Formula, Symmetry, experiment, Theory, Compression modulus [GPa]
orthorhombic Ca1 Nb2 O4, #57, -, DFT-PBEsol, 159
Nb3N2, P6322, -, r2SCAN+rVV10, 289
orthorhombic Al2 Ni1 Zn1, #62, -, DFT (r2SCAN), 118
tetragonal Bi1 Co2 Sc5, #123, -, DFT (r2SCAN), 72
trigonal B1 Ba1 Cu1 S7 Si2, #144, -, DFT (r2SCAN), 54
tetragonal ordered In0.75Ga0.25N, #121, -, DFT (r2SCAN), 152
rhombohedral O12 Te3 W1, #148, -, r2SCAN+rVV10, 104
rhombohedral Dy1 P2 Zr1, #166, -, DFT (r2SCAN), 117
trigonal Al6 Ni3 Zn1, #164, -, DFT-PBEsol, 128
Hf3Ta2C4, P-3m1, -, DFT (r2SCAN), 254
tetragonal Hf1 N2 Pa1, #123, -, DFT (r2SCAN), 251
tetragonal Hf2 O6 Sn1, #136, -, DFT (r2SCAN), 220
orthorhombic Al1 C1 Lu1 Tc2, #63, -, DFT (r2SCAN), 164
Sc2NbMoC3H, R3m, -, DFT (r2SCAN), 200
Ga1 P1, -, "bulk modulus 87.4 GPa (zincblende, EXAFS)", DFT (r2SCAN), 88
Sc6GaBi, P4/mmm, -, r2SCAN+rVV10, 67
tetragonal As10 B1 Be2 Ga5 Si2, #82, -, DFT (r2SCAN), 81
A15 Mo3Si, #223, -, DFT (r2SCAN), 265
cubic Mg1 O1 Sc3, #221, -, DFT (r2SCAN), 90
orthorhombic C3 Ga3 Lu2 Nb4, #63, -, DFT (r2SCAN), 148
rhombohedral C2 Ta2 Ti1, #166, -, DFT (r2SCAN), 262
orthorhombic Ni5 Si2 Zn1, #65, -, DFT (r2SCAN), 213
monoclinic In2Ge2O7, -, -, DFT (r2SCAN), 150
MgPd2, I4/mmm, -, DFT (r2SCAN), 126
Mg2Zn2InNS4, Pca21, -, DFT (r2SCAN), 78
YNi2Si2, P4/nmm, -, DFT (r2SCAN), 148
tetragonal ordered Zr0.5Ti0.5W4, #83, -, DFT (r2SCAN), 257
ZnS, P42/mnm, "ZnS (sphalerite, F-43m): bulk modulus 76.5 GPa", DFT (r2SCAN), 71
monoclinic ordered TlCuZr0.5Ti0.5Te3, #12, -, DFT (r2SCAN), 33
3C-SiC, -, bulk modulus 220 GPa (β), DFT (r2SCAN), 227
orthorhombic B3 Y1, #26, -, DFT (r2SCAN), 162
rhombohedral Ca1 O3 Zr1, #148, Ca1 O3 Zr1 (Pnma): bulk modulus 154 GPa (high-pressure diffraction), DFT (r2SCAN), 138